Computed values

rock-salt SrSe in Fm-3m
functional: MS2
elastic stiffness c33: 107 GPa
elastic stiffness c44: 22.6 GPa
elastic stiffness c66: 22.6 GPa

rock-salt titanium carbide
functional: B3LYP
elastic stiffness c33: 502 GPa
elastic stiffness c44: 201 GPa
elastic stiffness c66: 201 GPa
experiment: C44 = 175 GPa

rutile tin dioxide
functional: LAK
elastic stiffness c33: 414 GPa
elastic stiffness c44: 91.7 GPa
elastic stiffness c66: 200 GPa
experiment: C33 = 449.6 GPa (cassiterite (rutile structure), 298 K), C44 = 103.1 GPa (cassiterite (rutile structure), 298 K), C66 = 207.4 GPa (cassiterite (rutile structure), 298 K)

scheelite-type BaWO4 in I41/a
functional: PBE0
elastic stiffness c33: 82.6 GPa
elastic stiffness c44: 27.6 GPa
elastic stiffness c66: 33.2 GPa

chalcopyrite silver gallium selenide
functional: optB86b-vdW
elastic stiffness c33: 63.5 GPa
elastic stiffness c44: 13.4 GPa
elastic stiffness c66: 24.7 GPa
experiment: C33 = 70.7 GPa (inelastic neutron scattering), C44 = 21.2 GPa (inelastic neutron scattering), C66 = 24.7 GPa (inelastic neutron scattering)

cubic magnesium oxide in Fm-3m
functional: LAK
elastic stiffness c33: 317 GPa
elastic stiffness c44: 161 GPa
elastic stiffness c66: 161 GPa
experiment: C44 = 155 GPa (rocksalt (cubic periclase), single crystal, 300 K, Brillouin light scattering)

rock-salt hafnium nitride in Fm-3m
functional: OFR2
elastic stiffness c33: 628 GPa
elastic stiffness c44: 117 GPa
elastic stiffness c66: 117 GPa
experiment: C44 = 150 GPa (rock salt)

AlB2-type magnesium diboride
functional: r2SCAN+D3
elastic stiffness c33: 287 GPa
elastic stiffness c44: 80.4 GPa
elastic stiffness c66: 203 GPa

chalcopyrite copper aluminum disulfide
functional: revPBE
elastic stiffness c33: 106 GPa
elastic stiffness c44: 47.4 GPa
elastic stiffness c66: 46.5 GPa

C15 CaAl2 in Fd-3m
functional: vdW-DF2
elastic stiffness c33: 98.6 GPa
elastic stiffness c44: 33.7 GPa
elastic stiffness c66: 33.7 GPa

fluorite CdF2 in Fm-3m
functional: B3LYP
elastic stiffness c33: 176 GPa
elastic stiffness c44: 18.7 GPa
elastic stiffness c66: 18.7 GPa
experiment: C44 = 21.7 GPa (fluorite, single crystal, 300 K, ultrasonic)

cubic tantalum in Im-3m
functional: RPBE
elastic stiffness c33: 253 GPa
elastic stiffness c44: 75.3 GPa
elastic stiffness c66: 75.3 GPa
experiment: C44 = 82.55 GPa (cubic, single crystal, 298 K)

monoclinic VNaSi2O6 in C2/c
functional: BLYP
elastic stiffness c33: 254 GPa
elastic stiffness c44: 61.5 GPa
elastic stiffness c66: 84.7 GPa

CaTi2O4-type magnesium chromite
functional: MS2
elastic stiffness c33: 381 GPa
elastic stiffness c44: 132 GPa
elastic stiffness c66: 130 GPa

diamond cubic tin
functional: PBE0
elastic stiffness c33: 72.3 GPa
elastic stiffness c44: 37.0 GPa
elastic stiffness c66: 37.0 GPa
experiment: C44 = 36.2 GPa (inelastic neutron scattering)

brownmillerite Co2Sr2O5 in Ima2
functional: vdW-DF3-opt2
elastic stiffness c33: 192 GPa
elastic stiffness c44: 46.6 GPa
elastic stiffness c66: 55.2 GPa